Computed values

PBE+D3(BJ) gives a 2D form of trigonal NbSSe [P$\bar{3}$m1, no. 164] (4L) a near-Fermi-level density of states (DOS, window half-width ≈ 0.2 eV) of 0.868 states/eV per atom. revPBE predicts that the hexagonal WP(11$\bar{2}$0) surface [P$\bar{6}$m2, no. 187] (d$_{slab}$ = 9.6 Å) has a near-Fermi-level density of states (DOS, window half-width ≈ 0.2 eV) of 0.716 states/eV per atom. DFT-PBEsol gives the (11-20) surface of NaSnS2 [R-3m] (3.8 Å film) a near-Fermi-level density of states (DOS, window half-width ≈ 0.2 eV) of 0.657 states/eV per atom. rev-vdW-DF2 predicts that a 2D form of rhombohedral VGe$_{2}$As [R3m, no. 160] (2L) has a near-Fermi-level density of states (DOS, window half-width ≈ 0.2 eV) of 0.546 states/eV per atom. MS2 predicts that monoclinic W$_{5}$Mo$_{2}$ [C2/m, no. 12] has a near-Fermi-level density of states (DOS, window half-width ≈ 0.2 eV) of 0.487 states/eV per atom. DFT-PBEsol predicts that L11 CoPt has a near-Fermi-level density of states (DOS, window half-width ≈ 0.2 eV) of 1.036 states/eV per atom, an average Fermi velocity of 4.009 10⁵ m/s, a spin polarisation near the Fermi level of -64.12 % and a maximum spin magnetic moment on a single atom of 1.848 μB. In experiments on CoPt (P4/mmm), the ordered moment is 1.7 μB (for Co, on a powder). r²SCAN+rVV10 predicts that MoRuN2 [P63/mmc] has a near-Fermi-level density of states (DOS, window half-width ≈ 0.2 eV) of 0.722 states/eV per atom. revPBE+D3(BJ) gives the hexagonal InC(0001) surface [P6$_{3}$/mmc, no. 194] (d$_{slab}$ = 5.0 Å) a near-Fermi-level density of states (DOS, window half-width ≈ 0.2 eV) of 0.674 states/eV per atom. DFT-PBEsol predicts that the (100) surface of Au3In [Pmmn] (4.7 Å film) has a near-Fermi-level density of states (DOS, window half-width ≈ 0.2 eV) of 0.373 states/eV per atom. DFT-PBE predicts that the monoclinic Ni$_{2}$Cu$_{2}$Al$_{3}$(001) surface [C2/m, no. 12] (d$_{slab}$ = 5.9 Å) has a near-Fermi-level density of states (DOS, window half-width ≈ 0.2 eV) of 0.527 states/eV per atom. RPBE gives the orthorhombic Ti$_{2}$GaAl(110) surface [Pmmm, no. 47] (d$_{slab}$ = 4.6 Å) a near-Fermi-level density of states (DOS, window half-width ≈ 0.2 eV) of 1.618 states/eV per atom. revPBE gives the (001) surface of Au [Fm-3m] (16.3 Å film) a near-Fermi-level density of states (DOS, window half-width ≈ 0.2 eV) of 0.263 states/eV per atom. DFT-PBE predicts that the orthorhombic Ni$_{2}$AlSb(110) surface [Pmm2, no. 25] (d$_{slab}$ = 9.6 Å) has a near-Fermi-level density of states (DOS, window half-width ≈ 0.2 eV) of 0.457 states/eV per atom. r²SCAN+SOC predicts that HfTi2N3 [P-3m1] has a near-Fermi-level density of states (DOS, window half-width ≈ 0.2 eV) of 0.344 states/eV per atom. DFT-r2SCAN predicts that a slab model of the (010) surface of RhSi (thickness ≈ 9 Å, Ir substituted for the outermost Rh) has a near-Fermi-level density of states (DOS, window half-width ≈ 0.2 eV) of 0.267 states/eV per atom. DFT-PBEsol gives the tetragonal Co$_{2}$HfSi$_{2}$(100) surface [I4/mmm, no. 139] (d$_{slab}$ = 5.5 Å) a near-Fermi-level density of states (DOS, window half-width ≈ 0.2 eV) of 1.021 states/eV per atom. DFT-PBEsol predicts that the orthorhombic Fe$_{2}$Ni(110) surface [Cmme, no. 67] (d$_{slab}$ = 5.8 Å) has a near-Fermi-level density of states (DOS, window half-width ≈ 0.2 eV) of 1.078 states/eV per atom, a spin polarisation near the Fermi level of -60.14 % and a maximum spin magnetic moment on a single atom of 2.787 μB. DFT-PBEsol predicts that the tetragonal FeF$_{2}$(001) surface [P4$_{2}$/mnm, no. 136] (d$_{slab}$ = 4.2 Å) (remark: not the ground state) has a near-Fermi-level density of states (DOS, window half-width ≈ 0.2 eV) of 0.500 states/eV per atom, a spin polarisation near the Fermi level of -100 % and a maximum spin magnetic moment on a single atom of 3.434 μB. PBE+SOC predicts that the rocksalt InP(110) surface (d$_{slab}$ = 9.8 Å) has a near-Fermi-level density of states (DOS, window half-width ≈ 0.2 eV) of 0.533 states/eV per atom. DFT-PBEsol predicts that the hexagonal close-packed La(10$\bar{1}$0) surface (d$_{slab}$ = 12.7 Å) has a near-Fermi-level density of states (DOS, window half-width ≈ 0.2 eV) of 1.839 states/eV per atom. DFT (LDA) predicts that tetragonal LaPd$_{2}$Sb$_{2}$ [P4/nmm, no. 129] has a near-Fermi-level density of states (DOS, window half-width ≈ 0.2 eV) of 0.380 states/eV per atom. DFT-r2SCAN predicts that the (11-20) surface of CSi3 [P3m1] (10.1 Å film) has a near-Fermi-level density of states (DOS, window half-width ≈ 0.2 eV) of 0.133 states/eV per atom. DFT-PBEsol predicts that the orthorhombic Ta$_{5}$NbC$_{3}$N$_{3}$(010) surface [Amm2, no. 38] (d$_{slab}$ = 9.1 Å) has a near-Fermi-level density of states (DOS, window half-width ≈ 0.2 eV) of 0.439 states/eV per atom. PBE+D3(BJ) gives the orthorhombic AuSn$_{2}$Sb$_{2}$(100) surface [Aea2, no. 41] (d$_{slab}$ = 13.1 Å) a near-Fermi-level density of states (DOS, window half-width ≈ 0.2 eV) of 0.358 states/eV per atom. DFT-PBEsol predicts that the orthorhombic BaSr(010) surface [Cmmm, no. 65] (d$_{slab}$ = 16.8 Å) has a near-Fermi-level density of states (DOS, window half-width ≈ 0.2 eV) of 1.173 states/eV per atom. DFT-r2SCAN predicts that the orthorhombic HfTa$_{2}$C$_{3}$(001) surface [Immm, no. 71] (d$_{slab}$ = 9.6 Å) has a near-Fermi-level density of states (DOS, window half-width ≈ 0.2 eV) of 0.342 states/eV per atom. WC gives the B2 PtAl(110) surface [Pm$\bar{3}$m, no. 221] (d$_{slab}$ = 19.7 Å) a near-Fermi-level density of states (DOS, window half-width ≈ 0.2 eV) of 0.348 states/eV per atom. DFT-PBE predicts that the B2 LaZn(110) surface (d$_{slab}$ = 5.3 Å) has a near-Fermi-level density of states (DOS, window half-width ≈ 0.2 eV) of 1.509 states/eV per atom. vdW-DF-C09 gives Ta2NbSi6 [C222] a near-Fermi-level density of states (DOS, window half-width ≈ 0.2 eV) of 0.345 states/eV per atom. RPBE gives the tetragonal Ga$_{2}$Ta$_{3}$(100) surface [P4/mbm, no. 127] (d$_{slab}$ = 13.7 Å) a near-Fermi-level density of states (DOS, window half-width ≈ 0.2 eV) of 0.565 states/eV per atom. DFT (LDA) predicts that the (110) surface of orthorhombic NiGe [Pnma] (8.7 Å film) has a near-Fermi-level density of states (DOS, window half-width ≈ 0.2 eV) of 0.418 states/eV per atom. RPBE predicts that the tetragonal YInN$_{2}$(110) surface [P4/mmm, no. 123] (d$_{slab}$ = 9.5 Å) (remark: doubtful) has a near-Fermi-level density of states (DOS, window half-width ≈ 0.2 eV) of 0.050 states/eV per atom.